{"compound": "trigonal rubidium hexafluorozirconate", "space_group": "P-3m1", "method": "BLYP", "highest Γ-point phonon frequency including LO-TO splitting [cm⁻¹]": 546}
{"compound": "rock-salt europium selenide", "method": "r2SCAN+D3", "local spin moment on Eu [Bohr magnetons]": 6.83, "lab value": "ordered moment 6.96 μB (NaCl type, for Eu, extrapolated to 0 K)"}
{"compound": "AlB2-type tantalum diboride", "space_group": "P6/mmm", "method": "r2SCAN+D4", "effective isotropic shear modulus μ [GPa]": 212, "Young's modulus of a randomly oriented polycrystal [GPa]": 521, "polycrystalline Poisson's ratio ν": 0.231, "C11 [GPa]": 635, "C12 [GPa]": 149, "C13 [GPa]": 219, "lab value": "shear modulus 228 GPa (powder), Young's modulus 551 GPa"}
{"compound": "monoclinic rubidium tetrachloroaurate", "space_group": "C2/c", "method": "PBE0", "cell length a [Å]": 12.656, "lattice parameter b [Å]": 6.017, "length of lattice vector c [Å]": 10.276, "β [degrees]": 101.89, "lab value": "b = 5.902 Å (crystal structure determination, on the paper's own axes)"}